Simulation summary

[HISS+SOC] Ga5P2Sb3 in Imm2: calculated band gap = 1.0 eV [experiment: GaP0.40Sb0.60 (alloy, zinc blende, F-43m): band gap = 1.04 eV (film, 300 K, spectroscopic ellipsometry)]
[DFT-r2SCAN] B2NP in P-4m2, -1.5% biaxial strain in the (110) plane: calculated band gap = 1.4 eV
[DFT-r2SCAN] rutile MgF2 in P42/mnm, started as Pnnm: calculated band gap = 8.1 eV [experiment: band gap = 12.4 eV (reflectance)]
[HISS] ScHfW4 in F-43m: calculated band gap = 0.0 eV